{"compound": "Rh2MnSb", "space_group": "I4/mmm", "method": "DFT-r2SCAN", "cell volume per atom [Å^3/atom]": 15.3}
{"compound": "K₄MgSb₂", "space_group": "R3̄m, No. 166", "method": "DFT-PBE", "cell volume per atom [Å^3/atom]": 46.5}
{"compound": "FeLa₂NiO₆", "space_group": "R3̄, No. 148", "method": "r²SCAN+U", "cell volume per atom [Å^3/atom]": 11.8}
{"compound": "IMg₂Sb", "space_group": "P3̄m1, No. 164", "method": "r²SCAN+rVV10", "cell volume per atom [Å^3/atom]": 29.7}
{"compound": "RbSb", "space_group": "Cmmm, No. 65", "experiment": "RbSb (P21/c): volume = 41.24 Å³/atom (293 K, diffraction)", "method": "r²SCAN+rVV10", "cell volume per atom [Å^3/atom]": 40.2}
{"compound": "SSn", "space_group": "P6₃mc, No. 186", "experiment": "SSn (Pnma): volume = 24.54 Å³/atom (diffraction)", "method": "DFT-r2SCAN", "cell volume per atom [Å^3/atom]": 34.3}
{"compound": "AuCa₂Sb", "space_group": "Fm3̄m, No. 225", "method": "r²SCAN+rVV10", "cell volume per atom [Å^3/atom]": 25.8}
{"compound": "H₁₁Mg₂Sc₆", "space_group": "P3m1, No. 156", "system": "NSP calculation", "method": "DFT-r2SCAN", "cell volume per atom [Å^3/atom]": 11.0}